First-principles data

crystal	symmetry	system	functional	calculated lowest direct band-gap energy E_dir [eV]	measured
Al5 Sb3 Se3	No. 25	-	PBE0	2.101	-
Ga1 P1 S1 Se3	No. 1	+1% biaxial strain in the (001) plane	hybrid DFT (HSE06)	2.940	-
GaAl3N4	P3m1	+0.75% uniaxial strain along [0001]	mBJ	4.329	Al0.75Ga0.25N (alloy, wurtzite, P63mc): band gap 5.25 eV (film, 300 K, deep-UV photoluminescence)
OsO4	I-42m	at 6 GPa	HSE06+D3	4.426	-